Calculated properties

ordered Hf0.25Zr0.75S2 [P-4m2], at 1.5 GPa by GFN1-xTB (tight binding) => cell volume per atom 20.6 Å3/atom
magnesium silicon nitride [R3m] by PBEsol0 => calculated band-gap energy 3.42 eV; vs measured: MgSiN2 (Pna21): band gap = 5.6 eV (X-ray emission and absorption)
AuAg3In3Ga [Amm2], -3% biaxial strain in the (010) plane by DFT (PBE) => density of electronic states g(E) within roughly 0.2 eV on either side of the Fermi level 0.352 states/eV per atom, strain energy 7.445 meV/atom, average in-plane stress (σxx + σyy)/2 (tensile > 0) -1.901 GPa
K6ZnSe4 [P6_3mc] by r2SCAN meta-GGA => effective mass of electrons 0.32 m₀
Zr3RuN4 [P-6m2] by PET-OMAD-S (machine-learned potential) (remark: without LO-TO splitting) => ω_max(Γ) 623 cm⁻¹
Li2BiNbO6 [R3] by RPBE (remark: doubtful) => direction-averaged hole mass mh (harmonic mean) 2.510 m₀
tungstia [Imma] by DFT (PBEsol) => cell volume per atom 13.5 Å3/atom; vs measured: WO3 (P21/c): volume = 13.22 Å³/atom (diffraction)
SrZnF4 [Cmc21] by PET-MAD-S 1.6 (machine-learned potential) => shear modulus (VRH average) 28.38 GPa, VRH-averaged elastic modulus E 75.25 GPa, Poisson's ratio (Voigt–Reuss–Hill average) 0.326, aggregate compressional wave velocity VP 4.866 km/s, aggregate shear-wave velocity VS 2.474 km/s, Debye temperature derived from elastic moduli 345.2 K